First-principles data

Na2PtH6 (Fm-3m)
functional: r2SCAN meta-GGA
cell volume per atom: 10.6 Å³ per atom

Fe2RhCo (P4/mmm)
functional: GGA-PBEsol
cell volume per atom: 12.1 Å³ per atom

La2LuYO6 (Pm)
functional: GGA-PBEsol
cell volume per atom: 14.4 Å³ per atom

Zr2Ti2GaAl3 (P2/m)
functional: GGA-PBE
cell volume per atom: 17.8 Å³ per atom

zinc-blende BP (F-43m)
functional: PET-OMAD-S+D3(BJ) (machine-learned potential)
cell volume per atom: 11.3 Å³ per atom
expt.: volume = 11.68 Å³/atom (diffraction)

ScInN2 (P4/mmm)
functional: LAK
cell volume per atom: 12.4 Å³ per atom

Mg4Al3InP4O20 (P1)
functional: GGA-PBEsol
cell volume per atom: 12.9 Å³ per atom

NbWO4 (Cmmm)
functional: GGA-PBE
cell volume per atom: 11.7 Å³ per atom

InGa3Al2As5N (Cm)
functional: SevenNet-0 (machine-learned potential)
cell volume per atom: 22.6 Å³ per atom

Y3InN4 (Pmmm)
functional: WC
cell volume per atom: 13.9 Å³ per atom

RuNiAl2 (P4/mmm)
functional: GGA-PBE
cell volume per atom: 12.9 Å³ per atom

Cs2AgInCl4F2 (I4/mmm)
functional: r2SCAN meta-GGA
cell volume per atom: 25.8 Å³ per atom

Tl6TaNbSe8 (P-43m)
functional: PET-MAD-S 1.6 (machine-learned potential)
cell volume per atom: 31.7 Å³ per atom

MgZn3O4 (Pm-3m)
functional: SevenNet-l3i5+D3(BJ) (machine-learned potential)
cell volume per atom: 9.8 Å³ per atom

gamma′-Cu3Al
functional: GGA-PBE
cell volume per atom: 12.5 Å³ per atom

GaAlO3 (R-3)
functional: SevenNet-l3i5 (machine-learned potential)
cell volume per atom: 9.4 Å³ per atom